Relaxed structures from a DFT study of Si on Y's site in Y3Al5O12 (Ia-3d)

They can include metastable forms and reference structures, such as a clean host or a free molecule. Learned potentials proposed many of the starting structures, and made any amorphous part.

A periodic cell (Al20O48SiY11, charge -1), relaxed in r2SCAN with forces of up to 0.27 eV/Å left:
80
Lattice="6.0052 6.0052 -6.0052 6.0052 6.0052 6.0052 6.0052 -6.0052 -6.0052" pbc="T T T"
O 11.512 0.689 -10.34
Al 10.526 0.038 -9.074
O 13.169 2.247 -8.53
O 9.37 1.216 -8.427
Al 11.959 3.015 -7.467
O 8.418 3.338 -7.234
O 7.79 -0.38 -6.611
O 6.615 -4.208 -6.406
O 12.627 4.214 -6.372
O 11.364 1.812 -6.321
Al 8.987 -1.525 -6.005
Y 8.984 1.496 -5.989
Al 9.011 4.496 -6.027
Y 15.027 4.506 -6.006
Al 6.032 6.001 -5.997
Al 11.959 0.016 -5.949
O 6.59 1.773 -5.674
O 7.792 5.636 -5.615
O 10.211 -0.389 -5.423
O 13.819 6.353 -5.384
O 8.363 -2.631 -4.766
O 14.41 2.643 -4.794
O 9.612 3.378 -4.795
Y 6.001 -3.072 -4.515
Al 6.007 2.981 -4.517
Y 11.987 3.036 -4.482
O 6.36 -0.583 -4.225
O 12.392 0.596 -4.224
O 11.636 5.403 -4.226
O 9.559 7.338 -3.677
O 8.672 1.169 -3.633
O 15.404 4.78 -3.581
O 4.772 2.384 -3.388
O 7.231 3.397 -3.373
O 13.219 8.41 -3.394
Y 4.503 -0.002 -3
Al 7.513 -0.014 -3.022
Y 10.509 -0.002 -2.994
Al 3.008 2.997 -2.988
Al 9.001 3.022 -3.003
Al 10.445 5.987 -3.01
Y 13.495 6.001 -2.999
O 4.799 -2.407 -2.645
O 10.816 2.344 -2.646
O 13.222 3.619 -2.633
Si 7.361 6.359 -2.485
O 8.614 -1.266 -2.416
O 2.631 1.217 -2.413
O 9.558 4.663 -2.295
O 6.395 0.584 -1.794
O 5.711 5.615 -1.806
O 11.634 6.584 -1.795
Y 6.053 2.983 -1.549
Al 11.996 3.009 -1.508
Y 12.023 9.013 -1.52
O 8.402 2.59 -1.208
O 3.622 3.368 -1.205
O 9.628 8.641 -1.229
O 10.206 0.347 -0.653
O 7.762 6.458 -0.653
O 4.252 -0.391 -0.616
O 11.434 4.194 -0.325
Y 9.029 4.483 -0.074
Al 6.016 0.004 -0.001
Al 9.023 1.483 0.006
Al 12.004 5.99 -0.014
Al 9.033 7.534 0.006
Y 2.992 1.454 0.064
O 5.462 1.793 0.324
O 6.606 4.248 0.324
O 11.398 10.208 0.366
O 10.197 6.362 0.586
O 9.587 2.662 1.195
Al 6.012 3.013 1.467
O 8.639 4.788 2.412
O 4.822 3.666 2.602
Al 3.085 2.993 2.967
Al 9 3 2.986
Al 7.506 5.999 3.016
O 6.346 5.379 4.188
